DFT results

DFT-HSE06 predicts that MgAgP (space group P4/nmm) (remark: without LO-TO splitting) has a highest optical phonon frequency at Γ of 333 cm⁻¹. r2SCAN-L predicts that D022 TaNi$_{3}$ (space group No. 139) (+2.4% (100) biaxial strain) has an average volume per atom of 12.5 Å3/atom. Experimentally, unstrained TaNi3 (I4/mmm) has a volume of 12.26 Å³/atom (diffraction).